DFT results

compound & symmetry & case & functional & remark & calculated band-gap energy [eV] & lab value \\
\hline
α-strontium aluminate & - & -1% equibiaxial strain in (010) & TM & - & 4.2 & unstrained SrAl2O4 (P21): band gap 6.5 eV \\
MnRu2PtNi4 & No. 123 & fixed MnFe2PtNi4 cell & DFT-PBEsol & - & 0.0 & - \\
akimotoite (MgSiO3) & R-3 & -1.5% biaxial strain in the (11-20) plane & DFT (LDA) & - & 6.4 & unstrained MgSiO3 (enstatite, Pbca): band gap 8.8 eV (300 K, normal-incidence specular reflectance) \\
Rb4HfS4 & No. 121 & external pressure of 4 GPa & DFT-HSE06 & - & 3.9 & - \\
Na2LiCa6N3S3 & No. 12 & - & DFT-HSE06 & - & 2.1 & - \\
ordered LiSrAs0.75P0.25 & No. 6 & external pressure of 3 GPa & DFT-HSE06 & - & 1.6 & - \\
arsenic(III) oxide & No. 160 & - & HSE06+D3 & - & 4.5 & As2O3 (phase not stated): band gap 4.0 eV \\
Pt5SnP & No. 123 & - & GAM & - & 0.0 & - \\
Zn2Ge3 & No. 12 & fixed Mg2Ge3 cell & DFT-HSE06 & - & 0.0 & - \\
ordered Hg2Se0.5S0.5 & No. 166 & fixed In4SeS cell & DFT-r2SCAN & - & 0.0 & - \\
CsKInBi & No. 160 & external pressure of 1.5 GPa & DFT-HSE06 & - & 0.7 & - \\
ordered Zn0.2Mg0.8Se0.4Te0.6 & No. 12 & - & PBEsol+D3 & - & 0.5 & - \\
AgBiTe2 & P4/mmm & - & WC & - & 0.0 & AgBiTe2 (rocksalt (B1), Fm-3m): band gap 0.3 eV \\
lanthanum vanadite & No. 74 & - & TM & - & 0.0 & LaVO3 (Pnma): optical gap 1.1 eV (at an unstated temperature) \\
AgCuIn2Te4 & No. 121 & - & M06-HF & - & 5.6 & - \\
CoMn & No. 156 & +2.4% equibiaxial strain in (10-10) & r2SCAN-L & - & 0.0 & - \\
SbAlPAs & No. 8 & - & DFT-PBEsol & - & 0.0 & - \\
AuSi4Sb2 & No. 12 & - & DFT-PBEsol & - & 0.0 & - \\
PbCd3Se2S2 & No. 1 & Cm configuration, 64% heteroatomic pairs & MVS & - & 2.2 & - \\
Sr2CoBiO6 & No. 87 & - & DFT (LDA) & - & 0.0 & - \\
Ta5Se4 & No. 87 & - & HSE12s & - & 0.0 & - \\
GdCo2Ge2 & No. 139 & - & rev-vdW-DF2+U+SOC & not the ground state & 0.0 & - \\
TaCoNi & No. 63 & - & optB88-vdW & - & 0.0 & - \\
Hf2Mn & No. 12 & - & DFT-PBEsol & - & 0.0 & - \\